First-principles data

L12 triiron aluminide was studied in r2SCAN meta-GGA, where its ΔEf equals -0.17 eV atom⁻¹. In the lab, Fe3Al (Fm-3m) shows a formation enthalpy of -78 kJ/mol (assessed experimental data).

Within r2SCAN+rVV10, Sc2TcCo(311) (Fm-3m) is found to have a surface energy γ of 1.83 J/m².